First-principles data

Al3InO6 (R-3), at the lattice parameters of GaAl3O6 / r2SCAN+D3(BJ) / average electronic part of the relative permittivity 3.171 / direction-averaged n(0) 1.781 / double refraction (n_e − n_o) -0.074
SnGe3Te4 (C2/m), under uniaxial strain of -1.6% in the [001] direction / PBEsol / longest Ge bond length in the first coordination shell 2.985 Å / strain averaged over the two transverse directions 0.444 %
ReNb2TaS8 (P2/m) / r2SCAN+rVV10 / electronic density of states near the Fermi level (within about 0.4 eV) 0.464 states/eV per atom
InI (Cmcm) / r2SCAN / longest I bond length in the first coordination shell 3.474 Å
NiSe (P42/mmc), under uniaxial strain of +1.5% in the [001] direction / PET-OMat-S (machine-learned potential) (remark: without LO-TO splitting) / highest optical phonon frequency at Γ 299 cm⁻¹
Ni2MnSi (Pm-3m) / PET-OMat-S (machine-learned potential) (remark: not the ground state) / max. Γ phonon freq. (computed cell) 363.3 cm⁻¹ / ΔE relative to the Fm-3m configuration 66.74 meV/atom
ZnHgO2 (Cmmm), under uniaxial strain of +3.6% in the [100] direction / MACE-MPA-0 (machine-learned potential) / E_strained − E_unstrained 4.100 meV/atom / uniaxial stress (tension positive) 2.310 GPa
PbCdS2 (P3m1) / PET-OMat-S (machine-learned potential) / formation energy from the elements -0.5 eV/atom
Ir6WNb (P-6m2), under uniaxial strain of +1% in the [0001] direction / CHGNet 0.3.0 (machine-learned potential) / volume 15 Å³/atom
AlCrMo (I4mm) / PET-OMat-S (machine-learned potential) / formation energy from the elements -0.1 eV/atom
SiO2 (Fd-3m) / BKS (force field) / volume 17 Å³/atom [lab value: volume = 15.04 Å³/atom (diffraction)]
spinel Al2MgS4, ε_biax = +0.5% in the (001) plane / PBE / calculated minimum direct energy gap 2.629 eV [lab value: unstrained Al2MgS4 (Pnma): band gap = 4.14 eV (single crystal, 300 K, optical energy gap)]
ZnNi2LaSi (I4mm) / PET-OMat-S (machine-learned potential) / lowest zone-center optical phonon frequency (negative if imaginary) 50.09 cm⁻¹
ZrPtS4 (C2/m) / rVV10 / volume 21 Å³/atom
AlCu2Ti3 (Pmmn), under uniaxial strain of +1.6% in the [010] direction / LDA / calculated bandgap energy 0.0 eV
Na2AgAl3O6 (C2/m), C2/m order with 56% unlike pairs / r2SCAN+D3(BJ) / formation energy from the elements -2.6 eV/atom
InLiO2 (R-3m), under uniaxial strain of +1.5% in the [0001] direction / PBEsol / volume 11 Å³/atom
MoSSe (P-6m2) / PBE+D3(BJ) / volume 18 Å³/atom
VAgP2 (R-3m) / vdW-DF-C09 (remark: without LO-TO splitting) / highest optical phonon frequency at Γ 419 cm⁻¹
NbC2 (P6/mmm), at the lattice parameters of NbB2 / PBEsol / electronic density of states near the Fermi level (within about 0.2 eV) 0.508 states/eV per atom / average electron speed at the Fermi level 7.628 10⁵ m/s
ReMoS4, two-dimensional (2D) nanosheet / SevenNet-0 (machine-learned potential) / formation energy from the elements -0.7 eV/atom
GaSb (Pa-3), at 2 GPa / r2SCAN / mass per unit volume 6.215 g/cc / avg. NN distance r_NN 2.616 Å / minimum pair distance r_min around Ga sites 2.616 Å [lab value: GaSb (zincblende, F-43m) at ambient pressure: density = 5.614 g/cm³]
AlInSb2 (P-4m2) / revPBE / formation energy from the elements -0.2 eV/atom
Pt2CsSe3 (R-3m), at 4 GPa / PBE / ΔV/V -12.17 %